| Crystal | Space group | System | Functional | Ionization energy [eV] | experiment |
|---|---|---|---|---|---|
| zinc-blende ZnS | No. 216 | (110) surface plane, 17.0 Å thick film | PBE0@PBE | 7.26 | ionisation energy = 7.5 eV ((110) face, photoemission) |